| crystal | space group | case | lab value | functional | remark | room-temperature resistivity [μΩ cm] |
|---|---|---|---|---|---|---|
| HfNb2Si6 | C222, no. 21 | - | - | r2SCAN | - | 16.4 |
| trigonal barium disilicide | - | - | - | PBEsol | - | 26.7 |
| NiSb2 | Pnnm | - | - | PBEsol | - | 12.6 |
| Ni3Sb | I4/mmm | - | - | r2SCAN | - | 13.5 |
| MgZrCu | P4/nmm | on the lattice of MgZrAg | - | r2SCAN | - | 18.7 |
| BaZnSn | P6_3/mmc, no. 194 | - | - | r2SCAN | doubtful | 76.5 |
| CaZnSn | P4/nmm, no. 129 | - | - | PBEsol | - | 44.5 |
| CuAl7 | Fm-3m, no. 225 | constrained to the AgAl7 lattice | - | PBEsol | - | 8.3 |
| Ti4NiCu | P4/mmm | - | - | PBEsol | - | 27.3 |
| PdAg7 | Fm-3m, no. 225 | constrained to the PdZn7 lattice | - | PBEsol | - | 1.2 |
| WV3N4 | P3m1, no. 156 | - | - | PBEsol | - | 98.6 |
| MgTiIrPt | I-4m2 | - | - | r2SCAN | - | 11.3 |
| YScCTe | P-3m1 | on the lattice of YScCSe | - | r2SCAN | - | 37.5 |
| lutetium nickel borocarbide (LuNi2B2C) | I4/mmm, no. 139 | [001] axis strained by +1.5%, remaining dimensions unchanged | unstrained LuNi2B2C (I4/mmm): resistivity 36 μΩ cm (single crystal, 300 K, dc transport) | r2SCAN | - | 47.6 |
| IrNiCu4 | P4/mmm | - | - | PBEsol | - | 9.3 |
| Ba4Ag | Pm-3m, no. 221 | - | - | r2SCAN | doubtful | 58.8 |
| ZrPdGa | P-6m2, no. 187 | constrained to the NbPdGa lattice | - | r2SCAN | - | 25.4 |
| TiIn | P4/mmm, no. 123 | constrained to the TiAl lattice | - | PBEsol | - | 10.4 |
| Ca3ZnAg2 | P4/mmm, no. 123 | - | - | PBEsol | - | 16.5 |
| LaGeAl | P63/mmc | - | LaGeAl (body-centred tetragonal, LaPtSi type, I41md): resistivity 68 μΩ cm (single crystal, 300 K) | PBEsol | - | 38.3 |
| TaWCo6 | P4/mmm, no. 123 | - | - | PBEsol | - | 13.4 |
| AgPtPd2 | P4/mmm, no. 123 | constrained to the MgPtPd2 lattice | - | r2SCAN | - | 6.4 |
| Sc3Ir2Zn | P4/mmm, no. 123 | - | - | PBEsol | - | 13.4 |
| Y6AlSn | P4/mmm, no. 123 | - | - | PBEsol | - | 60.3 |